| compound | space group | system | experimental value | method | remark | electron effective mass m* [m₀] |
|---|---|---|---|---|---|---|
| MgCdSn2O6 | R3 | +2% [1-100] uniaxial strain, lateral dimensions fixed | - | GGA-PBEsol | - | 0.22 |
| RuFe3C4 | R3 | -2.25% biaxial strain parallel to (11-20) | - | GLLB-SC | doubtful | 1.25 |
| BaSrHf2O6 | P4/mmm | - | - | GLLB-SC | - | 0.57 |
| Sc2InN3 | P-3m1 | - | - | GGA-PBE | - | 0.53 |
| K4PbTe3 | I4/mcm | lattice parameters set to Tl4PbTe3 values | - | GGA-PBEsol | - | 0.11 |
| Sc2TiSiO7 | Cm | -0.5% uniaxial strain parallel to [100] | - | GGA-PBEsol | doubtful | 3.48 |
| cubic SrTiO3 | Pm-3m | +1.5% biaxial strain in the (001) plane, other dimensions held | SrTiO3 (Pm-3m): electron mass = 1.8 mₑ (roughly, a density-of-states mass, at light doping, below 9 K, from the electronic specific heat, on Nb-doped single crystals) | AM05 | - | 0.56 |
| ordered Sc2Se1.5Te1.5 | - | isolated sheet | - | revTPSS | doubtful | 0.52 |
| LuYAl2O6 | P4/mmm | lattice parameters set to LaYAl2O6 values | - | GGA-PBE | - | 0.49 |
| InB6N7 | Fmm2 | - | - | PBE+D3(BJ) | - | 0.53 |
| ZrTi3O8 | P1 | - | - | GGA-PBE | - | 0.74 |
| KBiTi2O6 | P4/mmm | on the lattice of KBiZr2O6 | - | mBJ | - | 1.11 |
| Zr2SnSiO8 | I-4m2 | +1% biaxial strain parallel to (001) | - | GGA-PBE | - | 0.72 |
| Ge5SiN8 | Pm | - | - | PBE+D3(BJ) | - | 0.27 |
| Ba2LaNbO6 | C2/m | -2% biaxial strain parallel to (001) | - | RPBE | doubtful | 0.79 |
| NaLiNb2O6 | R3 | under +0.75% shear between [0001] and [11-20] | - | GGA-PBE | - | 1.27 |